First-principles data

compound	space group	case	experimental value	method	remark	result
YCuNiB2C	I-4m2	-	-	SevenNet-l3i5 (machine-learned potential)	-	formation energy -0.42 eV/atom
monoclinic As2Cs2Ga2O	C2/m, monoclinic	-	-	HSE06	-	calculated band gap 1.66 eV
NbMnCoGa	F-43m	-	-	PBEsol	-	lattice constant a 5.873 Å; density 9.066 g/cm³; mean distance to the nearest neighbour 2.543 Å; mean distance from Nb to its 8 nearest neighbours 2.543 Å
rhombohedral CNNbV	R-3m, rhombohedral	-	-	PBEsol	-	density 7.229 g/cm³; mean distance to the nearest neighbour 2.100 Å; lattice constant a 3.022 Å; lattice constant c 29.60 Å; mean distance from the Nb site to its 6 nearest neighbours 2.193 Å
cubic O3PbTi	-	-	O3PbTi (P4mm): formation enthalpy = -1191 kJ/mol (single crystal, 298 K, Knudsen effusion mass spectrometry with DSC heat capacities)	r2SCAN	-	formation energy -2.52 eV/atom
orthorhombic N4NbTi2Zr	Pmm2, orthorhombic	using the HfZrTi2N4 cell parameters	-	HSE12+SOC	-	calculated band gap 0.00 eV
cubic InLa7	Fm-3m, cubic	uniaxial strain ∥ [110]: +4.5%, transverse dimensions constant	-	HISS	without LO-TO splitting	highest zone-center phonon 95 cm-1
tetragonal B2PbSe4	I422, tetragonal	-	-	B3LYP	-	calculated smallest direct gap 3.205 eV
Cs2KInBr3Cl	Pm	-	-	PBEsol	-	shear modulus (Hill average) 6.29 GPa; Young's modulus (Hill average) 16.55 GPa; highest zone-centre vibration of the computed cell 117.7 cm⁻¹; energy of mixing from Cs2KInBr4 and Cs2KInCl4 in the P2/m structure 0.928 meV/atom; Poisson's ratio (Hill average) 0.315; longitudinal speed of sound in a polycrystal 2.514 km/s
tetragonal Ag2GeHgTe4	I-42m, tetragonal	(100) biaxial strain, ε = +0.5%	-	PET-OMat-S+D3(BJ) (machine-learned potential)	without LO-TO splitting	highest zone-center phonon 215 cm-1
Cs2Pb2O3	R-3m	-	-	r²SCAN0	-	calculated band gap 2.88 eV
orthorhombic GeHfTi	Ima2, orthorhombic	-	-	r²SCAN+rVV10	-	density of states within about 0.4 eV of the Fermi level 0.481 states/eV per atom; energy of mixing from Hf2Ge and Ti2Ge in the I4/mcm structure 27.43 meV/atom